DFT results

Within PBE, altaite (lead telluride) (remark: doubtful: it includes the strain energy of another functional's geometry) is found to have a ΔEf of -0.4 eV atom⁻¹. Experimentally, PbTe (Fm-3m) has a formation enthalpy of -70.6 kJ/mol (at 298 K). Within PBE, calcium sulfide (CaS) (Fm-3m, cubic) (same cell size and shape as CaSe) is found to have an average electron effective mass of 0.48 mₑ. CrHfCN (Cm) was studied in PBEsol, where its crystal density equals 10.47 g/cc, its nearest-neighbor distance averaged over all atoms equals 2.127 Å, its unit-cell parameter a equals 5.333 Å, its b lattice parameter equals 3.131 Å, its unit-cell parameter c equals 5.197 Å and its conventional unit cell angle β equals 110.4 deg. CoFe (P4/nmm, tetragonal) was studied in WC, where its electronic density of states near the Fermi level (within about 0.2 eV) equals 0.824 states/eV per atom, its avg. Fermi velocity vF equals 3.639 10⁵ m/s, its spin polarization ratio near the Fermi energy equals -17.32 % and its maximum site-projected spin moment equals 2.368 μ_B. When Fe0.5Co0.5 (B2, Pm-3m) is measured, the ordered moment is 3 μB (for Fe, ordered alloy, approximate value, polarised neutron diffraction). Within PBE, N2NbZr (P4/mmm, tetragonal) (+3.6% (001) biaxial strain, out-of-plane dimension fixed) is found to have a nearest-neighbor distance averaged over all atoms of 2.254 Å, a minimum first-shell coordination distance d_min of N of 2.254 Å and a maximum distance from N to its first-shell neighbors of 2.335 Å. In4AlPAs4 (Cm) was studied in SevenNet-l3i5 (machine-learned potential), where its cell volume per atom equals 28 A^3/atom. Within PBE, LiNaO6Ta2 (Amm2, orthorhombic) is found to have a crystal density of 6.419 g/cc, a nearest-neighbor distance averaged over all atoms of 1.985 Å, a unit-cell parameter a of 7.902 Å, a b lattice parameter of 5.581 Å, a unit-cell parameter c of 5.724 Å and an average distance from the Na site to its 12 nearest neighbors of 2.836 Å. PbTi2ZrS6 (P4/mmm) was studied in r2SCAN, where its theoretical electronic band gap equals 0.0 eV.